Within vdW-DF-cx, TiFe₄Ir [F-43m] (-1.2% uniaxial strain along [001]) is found to have a magnetic moment of 1.1 Bohr magnetons per atom.

SnMgSeTe [P6₃mc] was studied in r2SCAN+rVV10, where its hole effective mass (harmonic mean over directions) equals 0.459 m_e.

Within rVV10, C8H7BrO2 [P-1] (-2% biaxial strain in the (001) plane) is found to have an energy relative to the unstrained structure of 0.488 meV/atom and a ⟨σ_∥⟩ (tension positive) of -0.417 GPa.

Au8In2Bi [P-1] was studied in MACE-MPA-0 (machine-learned potential) (remark: doubtful), where its formation energy from the elements equals -0.1 eV per atom.

Se₃Te₂ [Cc] (+3.6% biaxial strain in the (001) plane, other dimensions held) was studied in r2SCAN+D3(BJ), where its CBM effective mass equals 0.48 m_e.

Within PET-MAD-S 1.6+D3(BJ) (machine-learned potential), C₂₀H₁₂As₄S₄ [C2/c] is found to have a bulk modulus of 10 GPa.

Within r2SCAN+rVV10, Zr₂SSe₃ [Pm] is found to have an atomic volume of 25 Å3/atom.

Within EAM (force field), Ag₇Cu [I4/mmm] is found to have a c44 of 50.92 GPa, a VRH Poisson's ratio of 0.362, an aggregate compressional wave velocity V_P of 3.907 km s⁻¹, an isotropic aggregate V_S of 1.816 km s⁻¹ and a θ_D from elastic constants of 238.9 K.

Within BEEF-vdW, FeIr₃Ga₄ [Im-3m] is found to have an electronic density of states near the Fermi level (within about 0.2 eV) of 0.243 states/eV per atom.

Al3GaP4S12Se4 [P1] (-1% biaxial strain in the (001) plane) was studied in DFT-PBEsol, where its atomic volume equals 23 Å3/atom.

Within DD-RSH-CAM, C16H15 [P-1] (at 0.5 GPa) is found to have a calculated E_g^dir of 2.272 eV.

Within r2SCAN-L, Pt₂Pd₅ [C2/m] is found to have an electronic density of states near the Fermi level (within about 0.2 eV) of 1.984 states/eV per atom.

Within PET-OMat-S (machine-learned potential), La₂Cu₂S₅ [P4₂/m] is found to have a bulk modulus of 65 GPa.

Within non-SCC DFTB (tight binding), orthorhombic tridymite (SiO2) [C2221] (+2.4% biaxial strain in the (010) plane) is found to have an atomic volume of 14 Å3/atom. Experiment gives unstrained SiO2 (C2221) a volume of 15.08 Å³/atom (diffraction).

Within MACE-MPA-0 (machine-learned potential), Hf₃Fe₄Sn [R-3m] is found to have a Hill shear modulus of 83.38 GPa, a modulus of elasticity (Hill average) of 209.3 GPa, a c11 of 259.3 GPa, a c12 of 92.47 GPa, a c13 of 82.33 GPa and a c33 of 251.4 GPa.

Within DFT (LDA), RuCuAl [Imma] is found to have an electronic density of states near the Fermi level (within about 0.2 eV) of 1.005 states/eV per atom and a maximum spin magnetic moment on a single atom of 0.001 Bohr magnetons.